{"formula": "Zr2Ni2ZnGe", "sg": "Amm2", "case": "+2% uniaxial strain along [010]", "xc": "MACE-MPA-0 (machine-learned potential)", "average volume per atom [Å³/atom]": 15}
{"formula": "CaCd2As2", "sg": "P-3m1", "xc": "PBE+D3", "remark": "without LO-TO splitting", "highest phonon wavenumber at q = 0 (without LO–TO splitting) [cm⁻¹]": 194}
{"formula": "gadolinium yttrium nickel antimonide (GdY3Ni4Sb4)", "sg": "#215", "xc": "MACE-MPA-0 (machine-learned potential)", "ΔHf [eV atom⁻¹]": -0.9}
{"formula": "BaSbCl", "sg": "#9", "case": "+1.5% uniaxial strain along [010], other dimensions held", "xc": "DFT (PBE)", "E(ε) − E(0) [meV per atom]": 0.544, "tension-positive uniaxial stress [GPa]": 0.366}
{"formula": "strontium silver silicide (SrAg2Si2)", "sg": "#139", "case": "+2% biaxial strain in the (001) plane", "xc": "r2SCAN meta-GGA", "N(E) within ~0.2 eV of EF [states/eV per atom]": 0.306, "mean in-plane normal stress in the tension-positive convention [GPa]": 2.216}
{"formula": "NaTaSO2", "sg": "#123", "case": "+1% biaxial strain in the (110) plane", "xc": "DFT-LDA", "E(ε) − E(0) [meV per atom]": 2.299, "mean in-plane normal stress in the tension-positive convention [GPa]": 2.619}
{"formula": "gallium aluminum arsenide (Ga2AlAs3)", "sg": "#44", "case": "+2% biaxial strain in the (001) plane, other dimensions held", "xc": "GFN1-xTB (tight binding)", "softest optical mode frequency at q = 0 (negative if unstable) [cm⁻¹]": 64.32}
{"formula": "indium chloride (In5Cl9)", "sg": "#167", "case": "-1.2% biaxial strain in the (0001) plane", "xc": "PET-OMAD-S (machine-learned potential)", "average volume per atom [Å³/atom]": 27, "observed": "unstrained In5Cl9 (R-3c): volume = 28.01 Å³/atom (diffraction)"}
{"formula": "SiPt", "sg": "I-4m2", "case": "on the lattice of SiSn", "xc": "DFT-LDA", "N(E) within ~0.2 eV of EF [states/eV per atom]": 0.624, "average vF [10⁵ m/s]": 6.198}
{"formula": "potassium magnesium arsenide (KMgAs)", "sg": "#129", "case": "+3% biaxial strain in the (100) plane, other dimensions held", "xc": "DFT (PBE)", "mean nearest-neighbor separation [Å]": 3.006, "smallest first-neighbour distance of potassium [Å]": 3.542, "distance from K to its farthest first-shell neighbor [Å]": 3.774}
{"formula": "indium iodide (InI3)", "case": "two-dimensional (2D) nanosheet", "xc": "DFT (PBE)", "ionisation energy [eV]": 6.4}
{"formula": "PbGe2Se3", "sg": "#164", "xc": "r2SCAN meta-GGA", "average volume per atom [Å³/atom]": 24}
{"formula": "Ag5CuSn2 intermetallic", "sg": "#6", "xc": "DFT (PBE)", "remark": "doubtful: the k-mesh, or the interpolation on it, may be too coarse", "N(E) within ~0.2 eV of EF [states/eV per atom]": 0.275}
{"formula": "Cu3Ni3P4Cl4", "sg": "#44", "xc": "r2SCAN+rVV10", "N(E) within ~0.4 eV of EF [states/eV per atom]": 0.554}
{"formula": "SnPb3C2Ge2", "sg": "#156", "xc": "DFT (PBE)", "N(E) within ~0.2 eV of EF [states/eV per atom]": 0.353}
{"formula": "zirconium tin selenide (ZrSnSe4)", "case": "two-dimensional (2D) nanosheet, +0.75% biaxial strain in its plane", "xc": "HSE06 hybrid DFT", "theoretical minimum direct band gap [eV]": 0.958}
{"formula": "gallium arsenide (GaAs)", "case": "-2% uniaxial strain along [001]", "xc": "WC", "E(ε) − E(0) [meV per atom]": 2.196, "tension-positive uniaxial stress [GPa]": -1.495}
{"formula": "Co2NiCu2 intermetallic", "sg": "#156", "case": "-1.5% uniaxial strain along [0001]", "xc": "DFT (PBEsol)", "average volume per atom [Å³/atom]": 11}
{"formula": "niobium sulfide (NbS2)", "case": "two-dimensional (2D) nanosheet, +1.5% biaxial strain in its plane", "xc": "r2SCAN meta-GGA", "N(E) within ~0.2 eV of EF [states/eV per atom]": 0.944, "E(ε) − E(0) [meV per atom]": 6.869, "mean in-plane 2D stress (positive = tensile) [N/m]": 2.163}
{"formula": "Ni3Sn2Sb2", "sg": "C2/m", "case": "+1.5% uniaxial strain along [001]", "xc": "r2SCAN meta-GGA", "average volume per atom [Å³/atom]": 18}
{"formula": "gallium aluminum nitride (GaAlN2)", "sg": "#156", "case": "P3m1 order with 50% unlike pairs", "xc": "DFT (PBE)", "theoretical electronic band gap [eV]": 2.7}
{"formula": "zinc lanthanum scandium oxide (ZnLaScO4)", "sg": "#107", "xc": "CHGNet 0.3.0 (machine-learned potential)", "softest optical mode frequency at q = 0 (negative if unstable) [cm⁻¹]": -227.4}
{"formula": "RuCo2Cu intermetallic", "sg": "#44", "case": "-1.5% uniaxial strain along [010]", "xc": "SevenNet-0 (machine-learned potential)", "E(ε) − E(0) [meV per atom]": 1.319, "tension-positive uniaxial stress [GPa]": -2.360}
{"formula": "Zn2SeTe", "sg": "P3m1", "xc": "r2SCAN meta-GGA", "theoretical minimum direct band gap [eV]": 1.017, "observed": "ZnSe0.5Te0.5 (alloy, F-43m): band gap = 2.12 eV"}